First-principles data

| Formula | Space group | Theory | Remark | Highest zone-center phonon [cm⁻¹] | lab value |
|---|---|---|---|---|---|
| Ga2ScAsO6 | P-3 | r2SCAN+D4 | without LO-TO splitting | 758 | - |
| tetragonal BaO2 | I4/mmm | HSE06 | without LO-TO splitting | 960 | highest zone-centre phonon 843 cm⁻¹ (powder, Raman) |
| Y2O2(SO4) | C2/c | r2SCAN | without LO-TO splitting | 1178 | - |
| Mg5Na4Se5Cl4 | I4/mmm | r2SCAN | without LO-TO splitting | 292 | - |
| wolframite-type TaInO4 | - | r2SCAN | without LO-TO splitting | 821 | highest zone-centre phonon 829 cm⁻¹ (powder, Raman scattering) |
| ZrCuKS3 | Cmcm | r2SCAN+rVV10 | without LO-TO splitting | 344 | - |
| NaNdTi2O6 | Pmn21 | r2SCAN | without LO-TO splitting | 818 | - |
| InTlS2-III | P63/mmc | r2SCAN+rVV10 | without LO-TO splitting | 294 | - |
| KTlC4N4 | Cmmm | r2SCAN | without LO-TO splitting | 2282 | - |
| CaBeF4 | I41/amd | r2SCAN+rVV10 | without LO-TO splitting | 858 | - |
| TaOF3 | Cmcm | r2SCAN+rVV10 | without LO-TO splitting | 987 | - |
| TlLiSe2 | I-4m2 | r2SCAN+rVV10 | without LO-TO splitting | 328 | - |
| Pb2BaF6 | I4/mmm | r2SCAN+rVV10 | without LO-TO splitting | 338 | - |
| NaIO2F2 | Cmcm | r2SCAN | without LO-TO splitting | 864 | - |
| NbTlO3 | Fd-3m | r2SCAN | without LO-TO splitting | 833 | - |
| TlTaCl6 | C2/c | r2SCAN+rVV10 | without LO-TO splitting | 383 | - |